First-principles data

crystal  symmetry  system  theory  remark  result  expt.
orthorhombic SRO  -  +1.12% shear strain between [010] and [100]  r²SCAN  -  D(E) averaged from about 0.4 eV below to about 0.4 eV above E_F 0.822 states/eV per atom  -
CrO2S3Sb2  I4/mmm, No. 139  no spin  HSE06  -  D(E) averaged from about 0.4 eV below to about 0.4 eV above E_F 0.286 states/eV per atom  -
C6Ta3Ti2W  P-3m1, No. 164  -1% uniaxial strain along [11-20]  r²SCAN  -  D(E) averaged from about 0.4 eV below to about 0.4 eV above E_F 0.314 states/eV per atom; energy relative to the unstrained structure 1.683 meV atom⁻¹; stress along the uniaxial loading direction (positive for tension) -5.246 GPa  -
Cr3Hf2N7Ti2  R3m, No. 160  at 6 GPa  r²SCAN  doubtful  D(E) averaged from about 0.4 eV below to about 0.4 eV above E_F 0.266 states/eV per atom; spin polarisation in the vicinity of the Fermi level -35.90 %; largest single-site spin moment (m_max) 2.422 μB  -
Cu7W6  R-3m, No. 166  -  optB88-vdW  -  D(E) averaged from about 0.4 eV below to about 0.4 eV above E_F 0.723 states/eV per atom  -
Ni3Se4  Fd-3m  +0.5% biaxial strain in the (001) plane  HSE06  -  D(E) averaged from about 0.4 eV below to about 0.4 eV above E_F 0.428 states/eV per atom; energy relative to the unstrained structure 0.399 meV atom⁻¹; mean biaxial stress (tension positive) 0.766 GPa  -
Sc6AlGaO  P42/mmc  -  optB88-vdW  -  D(E) averaged from about 0.4 eV below to about 0.4 eV above E_F 1.010 states/eV per atom  -
As4MoNb  P2/m, No. 10  -  revTPSS  -  D(E) averaged from about 0.4 eV below to about 0.4 eV above E_F 0.367 states/eV per atom  -
LiFeO2  I41/amd  spins up-up-down-down  r²SCAN  -  D(E) averaged from about 0.4 eV below to about 0.4 eV above E_F 0.133 states/eV per atom; largest single-site spin moment (m_max) 4.126 μB  LiFeO2 (tetragonal, I41/amd): ordered moment 4.5 μB (for Fe, 77 K)
PtTi  R-3m, No. 166  -  EV93  -  D(E) averaged from about 0.4 eV below to about 0.4 eV above E_F 1.221 states/eV per atom  -
AgAl3CoCu  I4/mmm, No. 139  -  LDA  -  D(E) averaged from about 0.4 eV below to about 0.4 eV above E_F 0.380 states/eV per atom  -
CoPtRu5Ta5  Imm2, No. 44  -  HISS  -  D(E) averaged from about 0.4 eV below to about 0.4 eV above E_F 0.403 states/eV per atom  -
In6N3PAs2  P3m1  -  r²SCAN  -  D(E) averaged from about 0.4 eV below to about 0.4 eV above E_F 0.101 states/eV per atom  -
Ba2O8Ru3  C2/m, No. 12  -3.6% biaxial strain in the (001) plane, other dimensions held  GGA-PBEsol  -  D(E) averaged from about 0.4 eV below to about 0.4 eV above E_F 0.629 states/eV per atom; energy relative to the unstrained structure 30.19 meV atom⁻¹; mean biaxial stress (tension positive) -9.452 GPa  -
IrPt7  Fm-3m, No. 225  -  HSE06  -  D(E) averaged from about 0.4 eV below to about 0.4 eV above E_F 1.080 states/eV per atom  -
Nb2Se  C2/m  -  OFR2  -  D(E) averaged from about 0.4 eV below to about 0.4 eV above E_F 0.592 states/eV per atom  -
AuSe  C2/c  -  GGA-PBEsol  -  D(E) averaged from about 0.4 eV below to about 0.4 eV above E_F 0.274 states/eV per atom  -
NpH3 (neptunium trihydride)  P-3m1, No. 164  +3.6% biaxial strain in the (0001) plane  LDA  -  D(E) averaged from about 0.4 eV below to about 0.4 eV above E_F 1.378 states/eV per atom; energy relative to the unstrained structure 16.39 meV atom⁻¹; mean biaxial stress (tension positive) 7.752 GPa  -
Ga2La3Rh2Zn  Ima2, No. 46  -  HSE12s  -  D(E) averaged from about 0.4 eV below to about 0.4 eV above E_F 0.605 states/eV per atom  -
AuBi2F8  C2/m, No. 12  -  r²SCAN  -  D(E) averaged from about 0.4 eV below to about 0.4 eV above E_F 0.081 states/eV per atom  -
Hf3Pt5  Pbam, No. 55  on the lattice of Hf3Rh5  r²SCAN  doubtful: the average over energy may be far from the value at the Fermi level itself, and can even change the other way  D(E) averaged from about 0.4 eV below to about 0.4 eV above E_F 0.502 states/eV per atom  -
S8Sb3V  R-3m, No. 166  -  PBEsol+SOC  -  D(E) averaged from about 0.4 eV below to about 0.4 eV above E_F 0.323 states/eV per atom; largest single-site spin moment (m_max) 1.247 μB; largest orbital moment magnitude on any atom 0.018 μB  -
Co3Mo2Ru7  Pm, No. 6  +4.5% shear strain between [100] and [010]  r²SCAN  -  D(E) averaged from about 0.4 eV below to about 0.4 eV above E_F 0.894 states/eV per atom; spin polarisation in the vicinity of the Fermi level -9.26 %; largest single-site spin moment (m_max) 1.606 μB; energy relative to the unstrained structure 12.07 meV atom⁻¹; σ_shear 6.440 GPa  -
IrMo2O8W  P2/m, No. 10  -  optB88-vdW+U  -  D(E) averaged from about 0.4 eV below to about 0.4 eV above E_F 0.438 states/eV per atom  -
Ge3MoW4  I4/mcm, No. 140  on the lattice of Nb4MoGe3  GGA-PBEsol  -  D(E) averaged from about 0.4 eV below to about 0.4 eV above E_F 0.666 states/eV per atom; Voigt–Reuss–Hill shear modulus 71.91 GPa; E_VRH 189.9 GPa; elastic modulus C11 289.4 GPa; elastic modulus C12 141.0 GPa; elastic modulus C13 115.2 GPa  -
USb2 (uranium diantimonide)  P4/nmm, No. 129  +1.5% uniaxial strain along [110]  GGA-PBEsol  -  D(E) averaged from about 0.4 eV below to about 0.4 eV above E_F 2.172 states/eV per atom; largest single-site spin moment (m_max) 1.788 μB; energy relative to the unstrained structure 2.844 meV atom⁻¹; stress along the uniaxial loading direction (positive for tension) 2.410 GPa  unstrained USb2 (P4/nmm): ordered moment 1.88 μB (for U)
N3Nb2V  Cm, No. 8  +2.4% uniaxial strain along [100]  GGA-PBEsol  -  D(E) averaged from about 0.4 eV below to about 0.4 eV above E_F 0.294 states/eV per atom; energy relative to the unstrained structure 9.148 meV atom⁻¹; stress along the uniaxial loading direction (positive for tension) 12.48 GPa  -
C8Si4TaZr3  P1, No. 1  -  WC  -  D(E) averaged from about 0.4 eV below to about 0.4 eV above E_F 0.193 states/eV per atom  -
IrV11  Immm, No. 71  -  r²SCAN  -  D(E) averaged from about 0.4 eV below to about 0.4 eV above E_F 1.199 states/eV per atom; Voigt–Reuss–Hill shear modulus 60.26 GPa; E_VRH 165.2 GPa; isotropic Poisson ratio (VRH) 0.371; longitudinal wave velocity of the polycrystalline aggregate 6.110 km s⁻¹; shear sound speed (polycrystalline) 2.766 km s⁻¹  -
Al2Cu3W  P63/mmc, No. 194  -  HSE06  -  D(E) averaged from about 0.4 eV below to about 0.4 eV above E_F 0.287 states/eV per atom  -
TiReTe4  Pmmn  -  TM  -  D(E) averaged from about 0.4 eV below to about 0.4 eV above E_F 0.500 states/eV per atom  -
BiInSn  Pnma, No. 62  +0.5% biaxial strain in the (010) plane  GGA-PBEsol  -  D(E) averaged from about 0.4 eV below to about 0.4 eV above E_F 0.489 states/eV per atom  -